1. RhKF₆ (space group R-3, no. 148), at 15 GPa: WC near-Fermi-level density of states (DOS, window half-width ≈ 0.2 eV) 0.648 states/eV per atom, spin polarisation near the Fermi level -99.44 %, largest local magnetic moment (spin contribution) 1.148 Bohr magnetons
2. AlMo₄ (space group I4/m, no. 87): hybrid DFT (HSE06) near-Fermi-level density of states (DOS, window half-width ≈ 0.2 eV) 0.437 states/eV per atom
3. Al₂ZrSi (space group I4/mmm, no. 139): MS1 near-Fermi-level density of states (DOS, window half-width ≈ 0.2 eV) 0.404 states/eV per atom, avg. Fermi velocity vF 5.351 10⁵ m/s
4. In₃AuZr₄ (space group P4/mmm, no. 123): DFT-LDA near-Fermi-level density of states (DOS, window half-width ≈ 0.2 eV) 0.661 states/eV per atom
5. In₂Ag (space group P6₃/mmc, no. 194): HSEsol near-Fermi-level density of states (DOS, window half-width ≈ 0.2 eV) 0.227 states/eV per atom
6. T′-lanthanum cuprate, -1.5% biaxial strain in the (100) plane: HISS near-Fermi-level density of states (DOS, window half-width ≈ 0.2 eV) 0.082 states/eV per atom, total energy per atom referenced to zero strain 4.608 meV/atom, direction-averaged in-plane stress σip (positive for tension) -3.506 GPa
7. YNi2B2C (space group I4/mmm), +2.4% biaxial strain in the (100) plane: r2SCAN+rVV10 near-Fermi-level density of states (DOS, window half-width ≈ 0.2 eV) 0.515 states/eV per atom
8. Ga₄InAsSb₄ (space group R3m, no. 160): AM05 near-Fermi-level density of states (DOS, window half-width ≈ 0.2 eV) 0.044 states/eV per atom
9. Al₃RhRu₂ (space group Cmmm, no. 65): hybrid DFT (HSE06) near-Fermi-level density of states (DOS, window half-width ≈ 0.2 eV) 0.292 states/eV per atom
10. PdLaSi (space group P6₃/mmc, no. 194): hybrid DFT (HSE06) near-Fermi-level density of states (DOS, window half-width ≈ 0.2 eV) 0.544 states/eV per atom
11. D019 Fe3Sn (space group P63/mmc), +2.4% biaxial strain in the (0001) plane, other dimensions held: DFT (PBEsol) near-Fermi-level density of states (DOS, window half-width ≈ 0.2 eV) 0.632 states/eV per atom, spin polarisation near the Fermi level 2.50 %, largest local magnetic moment (spin contribution) 2.345 Bohr magnetons, total energy per atom referenced to zero strain 13.05 meV/atom, direction-averaged in-plane stress σip (positive for tension) 6.092 GPa; vs lab value: unstrained Fe3Sn (P63/mmc): ordered moment 2.2 μB (for Fe, saturation magnetisation)
12. Sr2AuZn (space group Amm2): DFT-LDA near-Fermi-level density of states (DOS, window half-width ≈ 0.2 eV) 0.610 states/eV per atom, avg. Fermi velocity vF 4.367 10⁵ m/s
13. rock-salt AlAs (space group Fm-3m): r2SCAN+D3(BJ) near-Fermi-level density of states (DOS, window half-width ≈ 0.2 eV) 0.343 states/eV per atom, avg. Fermi velocity vF 7.510 10⁵ m/s, energy relative to zinc blende 330.5 meV/atom
14. AlNiGe (space group F-43m, no. 216): DFT-LDA near-Fermi-level density of states (DOS, window half-width ≈ 0.2 eV) 0.332 states/eV per atom, avg. Fermi velocity vF 9.138 10⁵ m/s
15. WAs₂ (tungsten diarsenide) (space group C2/m, no. 12), -1.2% biaxial strain in the (010) plane: DFT (r2SCAN) near-Fermi-level density of states (DOS, window half-width ≈ 0.2 eV) 0.367 states/eV per atom, total energy per atom referenced to zero strain 5.579 meV/atom, direction-averaged in-plane stress σip (positive for tension) -4.335 GPa
16. CeCuGe (space group P63/mmc): AM05+SOC near-Fermi-level density of states (DOS, window half-width ≈ 0.2 eV) 2.899 states/eV per atom, largest local magnetic moment (spin contribution) 0.624 Bohr magnetons, max. abs. orbital moment on a single atom 0.436 Bohr magnetons; vs lab value: ordered moment 1.11 μB (for Ce, 1.5 K, neutron powder diffraction)
17. NbLuGe₄ (space group Amm2, no. 38): r2SCAN+SOC near-Fermi-level density of states (DOS, window half-width ≈ 0.2 eV) 0.218 states/eV per atom
18. Pt₃CaP (space group P4mm, no. 99): DFT (PBEsol) near-Fermi-level density of states (DOS, window half-width ≈ 0.2 eV) 0.464 states/eV per atom, shear modulus (VRH average) 64.58 GPa, E_VRH 171.1 GPa, stiffness matrix element C11 218.9 GPa, stiffness matrix element C12 114.0 GPa, stiffness matrix element C13 131.6 GPa
19. Al₄CoRu₂ (space group R-3m, no. 166), +2% uniaxial strain along [11-20]: DFT (PBEsol) near-Fermi-level density of states (DOS, window half-width ≈ 0.2 eV) 0.513 states/eV per atom, total energy per atom referenced to zero strain 3.576 meV/atom, longitudinal stress in uniaxial tension (+) or compression (−) 4.119 GPa
20. Ta₅V₃ (space group P4/mmm, no. 123): hybrid DFT (HSE06) near-Fermi-level density of states (DOS, window half-width ≈ 0.2 eV) 1.254 states/eV per atom
21. fluorite-type cobalt disilicide, +2.25% shear strain between [110] and [001]: hybrid DFT (HSE06) near-Fermi-level density of states (DOS, window half-width ≈ 0.2 eV) 0.259 states/eV per atom, avg. Fermi velocity vF 9.685 10⁵ m/s, total energy per atom referenced to zero strain 1.999 meV/atom, shear stress component 2.358 GPa
22. Cu3Sn2S2 (space group R-3m), on the lattice of Pd3Sn2S2: DFT (r2SCAN) (remark: doubtful) near-Fermi-level density of states (DOS, window half-width ≈ 0.2 eV) 0.462 states/eV per atom
23. Au₂LaBaAs₂ (space group P-3m1, no. 164), on the lattice of BaLaNi2As2: DFT-LDA near-Fermi-level density of states (DOS, window half-width ≈ 0.2 eV) 0.353 states/eV per atom
24. niggliite (SnPt): LAK near-Fermi-level density of states (DOS, window half-width ≈ 0.2 eV) 0.351 states/eV per atom, avg. Fermi velocity vF 10.73 10⁵ m/s